Calculated properties

| formula | symmetry | case | theory | result | expt. |
|---|---|---|---|---|---|
| strontium lanthanum gallate (SrLaGaO4) | I4mm, No. 107 | -1% uniaxial strain parallel to [110] | WC | volume 13.2 Å³ per atom | - |
| ordered CsPbCl1.5I0.5Br | Pmm2, No. 25 | +1% biaxial strain parallel to (001) | DFT-PBEsol | longest distance from Pb to its first shell of neighbours 3.099 Å; strain normal to the (001) plane -0.384 % | - |
| palladium (Pd) | Fm-3m, No. 225 | - | vdW-DF-cx | volume 14.7 Å³ per atom | volume = 14.71 Å³/atom (diffraction) |
| ordered Hf0.25Zr0.25Ti0.5Si2 | Cm, No. 8 | at 8 GPa | PET-MAD-S 1.6 (machine-learned potential) | volume 14.4 Å³ per atom | - |